DFT results

## monoclinic As2TeSeS in P21/c
r²SCAN+rVV10 results
cell volume per atom: 27.1 Å3/atom

## BiPtO4 in C2/m
r²SCAN+rVV10 results
cell volume per atom: 13.3 Å3/atom

## SrHgTa<sub>2</sub>O<sub>7</sub> in #74
HSE results
cell volume per atom: 13.4 Å3/atom

## Y<sub>9</sub>Sb<sub>7</sub>O<sub>24</sub> in #146
r²SCAN results
cell volume per atom: 15.8 Å3/atom

## Ca7La2SmLuO9 in Cmmm
r²SCAN0 results
cell volume per atom: 16.1 Å3/atom

## zincblende indium bismuthide
r²SCAN results
cell volume per atom: 38.6 Å3/atom
experimental value: InBi (P4/nmm): volume = 29.88 Å³/atom (diffraction)

## BaIr5B3 in P-6m2
r²SCAN results
cell volume per atom: 15.0 Å3/atom

## SnSi<sub>6</sub> in #164
r²SCAN results
cell volume per atom: 21.5 Å3/atom